At the r2SCAN level, DyMnSb₂ (space group #129) shows a density of states within about 0.2 eV of the Fermi energy of 1.204 states/eV per atom, a spin polarization near the Fermi level of -49.44 % and a maximum local spin moment of 4.578 Bohr magnetons. At the HISS level, Zr₃SnN (space group #63) shows a density of states within about 0.2 eV of the Fermi energy of 0.344 states/eV per atom. At the r2SCAN+rVV10 level, AgNi₃Al₄ (space group #123) shows a density of states within about 0.2 eV of the Fermi energy of 0.322 states/eV per atom. At the PBEsol level, Sc₄VP₅ (space group #71) shows a density of states within about 0.2 eV of the Fermi energy of 0.456 states/eV per atom, a spin polarization near the Fermi level of 48.83 % and a maximum local spin moment of 1.110 Bohr magnetons. At the optB88-vdW level, VMnFe₄ (space group #216) (remark: doubtful) shows a density of states within about 0.2 eV of the Fermi energy of 0.882 states/eV per atom, a spin polarization near the Fermi level of -19.91 % and a maximum local spin moment of 3.548 Bohr magnetons. According to LDA, Ba₃Mg₄La (space group #123) has a density of states within about 0.2 eV of the Fermi energy of 0.907 states/eV per atom. At the r2SCAN level, SrPd₂AsP₃ (space group #44) (+0.8% biaxial strain parallel to (010)) shows a density of states within about 0.2 eV of the Fermi energy of 0.184 states/eV per atom, an elastic strain energy of 1.474 meV atom⁻¹ and a mean in-plane normal stress in the tension-positive convention of 1.361 GPa. According to r2SCAN, Co₃CuO (space group #221) has a density of states within about 0.2 eV of the Fermi energy of 0.959 states/eV per atom, a spin polarization near the Fermi level of -81.13 %, a polycrystalline shear modulus in the Voigt-Reuss-Hill approximation of 80.68 GPa, an E_VRH of 210.6 GPa, an elastic tensor component C11 of 335.6 GPa and an elastic tensor component C12 of 102.4 GPa. At the HSE06 level, ZrMoSe₂Te₂ (space group #10) shows a density of states within about 0.2 eV of the Fermi energy of 0.290 states/eV per atom, a spin polarization near the Fermi level of 34.08 % and a maximum local spin moment of 1.517 Bohr magnetons. At the WC level, Ba2Ru4As3P (space group Amm2) shows a density of states within about 0.2 eV of the Fermi energy of 0.366 states/eV per atom. According to PBEsol+SOC, LuNb₂Al₄ (space group #139) has a density of states within about 0.2 eV of the Fermi energy of 0.499 states/eV per atom. At the PBEsol level, Ir₃Se₂Te₄ (space group #12) ([100] axis strained uniaxially by +1.5%) shows a density of states within about 0.2 eV of the Fermi energy of 0.173 states/eV per atom, an elastic strain energy of 2.647 meV atom⁻¹ and an applied uniaxial stress (σ > 0 for tension) of 2.599 GPa. At the mBEEF level, isoferroplatinum (FePt₃) ([111] axis strained uniaxially by +0.8%) (remark: not the ground state) shows a density of states within about 0.2 eV of the Fermi energy of 0.836 states/eV per atom, a mean Fermi velocity ⟨v_F⟩ of 4.120 10⁵ m/s, a spin polarization near the Fermi level of -21.19 %, a maximum local spin moment of 3.497 Bohr magnetons, an elastic strain energy of 0.821 meV atom⁻¹ and an applied uniaxial stress (σ > 0 for tension) of 2.392 GPa. Experiment gives unstrained FePt3 (Pm-3m) an ordered moment of 3.3 μB (for Fe, neutron diffraction). At the LDA level, MoNi₇ (space group #187) (+0.5% biaxial strain parallel to (0001)) shows a density of states within about 0.2 eV of the Fermi energy of 1.100 states/eV per atom, an elastic strain energy of 0.810 meV atom⁻¹ and a mean in-plane normal stress in the tension-positive convention of 2.373 GPa. At the MN15-L level, Hf₂TaVGe₂ (space group #71) shows a density of states within about 0.2 eV of the Fermi energy of 0.426 states/eV per atom. According to r2SCAN, WC-type NbN (shear strain of +3% between the [0001] and [11-20] directions) has a density of states within about 0.2 eV of the Fermi energy of 0.092 states/eV per atom, an elastic strain energy of 6.948 meV atom⁻¹ and a shear component of the stress tensor of 6.790 GPa. At the PBEsol level, Pb₂RuTaO₆ (space group #123) shows a density of states within about 0.2 eV of the Fermi energy of 0.305 states/eV per atom, a spin polarization near the Fermi level of -39.21 % and a maximum local spin moment of 0.552 Bohr magnetons. At the PBEsol level, Mg₂PdAl (space group #123) shows a density of states within about 0.2 eV of the Fermi energy of 0.346 states/eV per atom and a mean Fermi velocity ⟨v_F⟩ of 9.111 10⁵ m/s. According to HSE12s, B2 CoFe (ε = +1.6% along [001], all other strain components zero) has a density of states within about 0.2 eV of the Fermi energy of 0.118 states/eV per atom, a spin polarization near the Fermi level of 95.61 % and a maximum local spin moment of 3.460 Bohr magnetons. As measured, unstrained CoFe (ordered CsCl type, Pm-3m) has an ordered moment of 3.05 μB (for Fe, approximate). According to PBEsol+SOC, La₂FeIr₄Ge₃ (space group #115) (remark: not the ground state) has a density of states within about 0.2 eV of the Fermi energy of 0.604 states/eV per atom, a maximum local spin moment of 2.489 Bohr magnetons and a highest atom-resolved orbital moment m_L in absolute value of 0.089 Bohr magnetons. According to LDA, FeIr₃Ga₂ (space group #123) has a density of states within about 0.2 eV of the Fermi energy of 0.504 states/eV per atom, a spin polarization near the Fermi level of -47.90 % and a maximum local spin moment of 3.022 Bohr magnetons. At the revTPSS level, CrMnAs (space group #129) (remark: doubtful) shows a density of states within about 0.2 eV of the Fermi energy of 0.705 states/eV per atom, a spin polarization near the Fermi level of 3.34 % and a maximum local spin moment of 3.197 Bohr magnetons. In the lab, CrMnAs (Cu2Sb type, P4/nmm) shows an ordered moment of 3.14 μB (for Mn, M(II) site, mainly Mn). At the r2SCAN level, Ru4Pd4Ni (space group I4/mmm) (on the lattice of Fe4Pd4Ni) shows a density of states within about 0.2 eV of the Fermi energy of 1.294 states/eV per atom. According to LDA, La₂MnIr₄As₃ (space group #115) (remark: not the ground state) has a density of states within about 0.2 eV of the Fermi energy of 0.555 states/eV per atom, a spin polarization near the Fermi level of 12.53 % and a maximum local spin moment of 2.000 Bohr magnetons.